With DFT (PBE), we obtain for cubic cobalt monosilicide in F4̄3m an atomic volume of 16.6 Å^3/atom.

In the lab, GaP (F-43m) shows a volume of 20.24 Å³/atom (diffraction). With DFT (PBEsol), we obtain for hexagonal gallium phosphide in P6₃/mmc an atomic volume of 16.6 Å^3/atom.

Measurements on MnTe (P63/mmc) find a volume of 26.62 Å³/atom (diffraction). Calculations on cubic manganese telluride in Fm3̄m (↑↓↑↓ spin stacking of (111) planes) with DFT (PBEsol) yield an atomic volume of 22.6 Å^3/atom.

With PBE+D3, we obtain for MgAlCH in P4/mmm (+1.5% uniaxial strain along [110]) an atomic volume of 9.9 Å^3/atom.

As measured, unstrained MgSiO3 (Pbca) has a volume of 10.43 Å³/atom (diffraction). Calculations on high-temperature clinoenstatite (magnesium metasilicate) in C2/c (-0.5% strain applied along the [100] axis) with DFT (PBE) yield an atomic volume of 11.1 Å^3/atom.

With PET-OMAD-S (machine-learned potential), we obtain for hexagonal ordered In₀.₅Al₀.₅N in P6̄m2 an atomic volume of 12.6 Å^3/atom.

With DFT (PBE), we obtain for orthorhombic ordered InTe₀.₅S₀.₅ in Ima2 (under an applied pressure of 3 GPa) an atomic volume of 27.5 Å^3/atom.

With rigid-ion Morse (force field), we obtain for monoclinic ordered Mg₀.₅Zn₀.₅O in Pm an atomic volume of 11.8 Å^3/atom.

With r2SCAN+D3(BJ), we obtain for tetragonal Se₃Te in P4/mmm (+1.6% strain applied along the [001] axis) an atomic volume of 24.6 Å^3/atom.

With PBE+U, we obtain for monoclinic FO₄SeV in C2/c an atomic volume of 13.8 Å^3/atom.

Calculations on monoclinic Al₂CoNi in P2₁ (under an applied pressure of 3 GPa) with MEAM (force field) yield an atomic volume of 12.2 Å^3/atom.

Experiment gives Ag (Fm-3m) a volume of 16.87 Å³/atom (diffraction). With DFT-LDA, we obtain for body-centered cubic silver an atomic volume of 16.1 Å^3/atom.

With PBEsol+D3(BJ), we obtain for tetragonal CCa₂LaP in P4mm an atomic volume of 23.4 Å^3/atom.

Calculations on orthorhombic ordered Mg₀.₂₅Cd₀.₇₅Se in Amm2 (-3% strain applied along the [100] axis) with DFT (PBE) yield an atomic volume of 28.8 Å^3/atom.

Calculations on tetragonal ordered Ta₀.₅Nb₀.₅I₄ in P422 with PET-OMat-S (machine-learned potential) (remark: doubtful: it relaxed to a cell whose proportions differ from the given one's by over 8%) yield an atomic volume of 54.3 Å^3/atom.

Calculations on orthorhombic CoPW in Pnma with DFT (PBE) yield an atomic volume of 12.2 Å^3/atom.

Experiment gives unstrained SiO2 (C2/c) a volume of 17.22 Å³/atom (diffraction). With MACE-MPA-0 (machine-learned potential), we obtain for monoclinic silica in C2/c (biaxially strained by +0.8% in the (010) plane) an atomic volume of 16.1 Å^3/atom.

Experiment gives BaTiO3 (Amm2) a volume of 12.87 Å³/atom (diffraction). Calculations on orthorhombic perovskite barium titanate with RPBE yield an atomic volume of 14.1 Å^3/atom.

With DFT-LDA, we obtain for tetragonal BiFIn₂ in P4/nmm (biaxially strained by -0.8% in the (001) plane) an atomic volume of 24.3 Å^3/atom.

With DFT-LDA, we obtain for Al2B2N3As in Cm an atomic volume of 11.4 Å^3/atom.

With DFT (PBEsol), we obtain for trigonal CGeSnZr in P3m1 an atomic volume of 19.5 Å^3/atom.

With DFT (PBEsol), we obtain for monoclinic CHf₂N₃Ti₆ in C2/m an atomic volume of 13.0 Å^3/atom.

Calculations on PbSrZrSnO6 in P4/mmm with DFT (PBE) yield an atomic volume of 14.4 Å^3/atom.

In the lab, unstrained Ag3VO4 (C2/c) shows a volume of 14.58 Å³/atom (100 K, diffraction). With DFT (r2SCAN), we obtain for Ag3VO4 in C2/c (+3% biaxial strain in the (001) plane) an atomic volume of 14.9 Å^3/atom.

In the lab, unstrained V (Im-3m) shows a volume of 13.83 Å³/atom (298 K, diffraction). Calculations on V in Im-3m (+0.5% biaxial strain in the (110) plane) with DFT (PBE) yield an atomic volume of 13.5 Å^3/atom.

Experiment gives Ga2Se2Te (I41md) a volume of 28.26 Å³/atom (diffraction). Calculations on rhombohedral Ga₂Se₂Te in R3̄m with DFT-LDA yield an atomic volume of 22.6 Å^3/atom.

Calculations on tetragonal Co₃Cu₃FeNb in P4̄m2 (-1.2% strain applied along the [001] axis) with DFT (PBEsol) yield an atomic volume of 11.5 Å^3/atom.

Experiment gives unstrained Ir3Pa (Pm-3m) a volume of 16.57 Å³/atom (diffraction). Calculations on cubic Ir₃Pa in Pm3̄m (biaxially strained by +1.2% in the (001) plane) with PET-MAD-S 1.6 (machine-learned potential) yield an atomic volume of 17.3 Å^3/atom.

Calculations on SiGe5N8 in Pm (-1.5% biaxial strain in the (001) plane) with DFT (r2SCAN) yield an atomic volume of 11.8 Å^3/atom.

Calculations on rhombohedral Al₃Cu in R3̄m with MACE-MPA-0 (machine-learned potential) yield an atomic volume of 15.1 Å^3/atom.

Calculations on tetragonal IP₂S₄Sc in P4/mmm (under an applied pressure of 4.5 GPa) with PET-MAD-S 1.6 (machine-learned potential) yield an atomic volume of 22.9 Å^3/atom.

With DFT (PBE), we obtain for tetragonal rubidium tetrachloropalladate in P4/mmm (biaxially strained by +1.6% in the (001) plane) an atomic volume of 34.9 Å^3/atom.